First-principles data

Compound	Symmetry	Theory	Bulk elastic modulus [GPa]	observed
ThPa₃Hf₂Si₂N₄	No. 119	r²SCAN	195	-
Hf₅Ti₂CuAl	No. 65	r²SCAN	111	-
Nb2IrBe2	Immm	GGA-PBEsol	216	-
Mg₂Ir₂B	No. 71	r²SCAN	149	-
TaVB₃	No. 63	r²SCAN	293	-
TeO₃	No. 167	r2SCAN+rVV10	119	-
Ti₅Zn₂GaN₂	No. 187	r²SCAN	143	-
W₉Re	No. 2	r²SCAN	326	-
BeZnGa₄SnGeP₈	No. 111	r²SCAN	85	-
V3CoB4	Pmm2	r²SCAN	276	-
GdN	Fm-3m	r2SCAN+rVV10	163	-
MgS	F-43m	r²SCAN	60	MgS (Fm-3m): bulk modulus = 78.9 GPa (powder, high-pressure equation of state)
Ti₄GaC₃ MAX phase	-	r²SCAN	187	-
La₃Ta₂N₆	No. 139	r²SCAN	172	-
PbHfO₄	No. 13	r²SCAN	161	-
Hf₂Nb₄SnC₂P₃	No. 187	r²SCAN	181	-